First-principles data

## LuSi (space group Cmcm)
r²SCAN results
unit-cell parameter a: 4.145 Å
b: 10.253 Å
c: 3.753 Å
observed: a = 4.15, c = 3.75 Å (on the paper's own axes)

## phenacite (beryllium silicate)
revPBE+D3 results
unit-cell parameter a: 12.485 Å
c: 8.261 Å
observed: a = 12.472, c = 8.253 Å

## Ca<sub>3</sub>Cr<sub>2</sub>Si<sub>3</sub>O<sub>12</sub> (space group #230)
GGA-PBEsol results
unit-cell parameter a: 11.969 Å
observed: a = 11.999 Å (garnet, 299 K, X-ray diffraction)

## half-Heusler MnPtSn
BLYP results
unit-cell parameter a: 6.331 Å
observed: a = 6.264 Å (polycrystal)